Calculated properties

| Compound | Symmetry | Case | Theory | Remark | Result | observed |
|---|---|---|---|---|---|---|
| Li32Ta31VO64 | P-6m2 | - | r2SCAN | - | formation energy -2.59 eV atom⁻¹ | - |
| TiSn2O4 | P4_2/mbc | - | r2SCAN+rVV10 | - | energy of the next band above the CBM at the same k-point, relative to the CBM 0.15 eV; minimum splitting between the top two valence bands near the VBM 0.00 eV; mh* along the lightest direction 0.99 m0; hole effective mass in the heaviest direction 1.58 m0; depth of the highest opposite-spin valence state below the valence band maximum 0.00 eV; splitting between the top two valence bands at the VBM 0.27 eV | - |
| ferrous oxide | C2/m | - | HSE06 | - | average volume per atom 10.2 Å3/atom | FeO (R-3m): volume 10.04 Å³/atom (12 K, diffraction) |
| ordered In1.5Al0.5O3 | R-3 | - | r2SCAN | - | electronic contribution to the dielectric constant from r2SCAN 3.97 | - |
| Y8ScAl7O24 | P-1 | - | r2SCAN0 | - | mass density 5.36 g/cm³; formation energy with respect to competing phases 20 meV/atom | - |
| Ti3InO | Cmcm | - | r2SCAN | - | mass density 6.13 g/cm³; formation energy with respect to competing phases 26 meV/atom; energy of cohesion 5.13 eV atom⁻¹; electronic DOS g(EF) 0.53 per eV per atom | - |
| HfRhGa2 | I4mm | - | r2SCAN | - | shear elastic modulus 68 GPa; Young's modulus E 178 GPa | - |
| MnNi6Ge | P4/mmm | - | r2SCAN | - | bulk elastic modulus 198 GPa | - |
| La16Pd15SnSb32 | I-42m | - | r2SCAN+rVV10 | - | formation energy -0.98 eV atom⁻¹ | - |
| Ce4AsS3 | I4/mmm | - | r2SCAN+rVV10 | - | bulk elastic modulus 75 GPa | - |
| walstromite (BaCa2Si3O9) | - | - | an estimate of Ce³⁺'s light (r2SCAN+U ΔSCF and a learned potential's force constants, scaled to measurement) | - | estimated Ce³⁺ 5d–4f photoluminescence (PL) energy 3.53 eV | - |
| SrPrCuSe3 | Pnma | - | r2SCAN+rVV10 | - | formation energy -1.78 eV atom⁻¹ | - |
| beta-DyAl3 | R-3m | - | PBEsol | 4f moments left out | total magnetic moment per atom 0.00 Bohr magnetons per atom | - |
| MgSc5N6 | C2/m | - | r2SCAN | - | mass density 4.09 g/cm³; formation energy with respect to competing phases 83 meV/atom; energy of cohesion 6.08 eV atom⁻¹; electronic DOS g(EF) 0.26 per eV per atom | - |
| thallium arsenic selenide | R3m | (11-20) surface plane | the study of adsorption in HSE06+D4 (starting from r2SCAN+rVV10's structures) | - | S adsorption energy (HSE06+D4) -0.02 eV | - |
| ordered GaAs0.75P0.25 | P-43m | - | r2SCAN | - | average volume per atom 22.1 Å3/atom | - |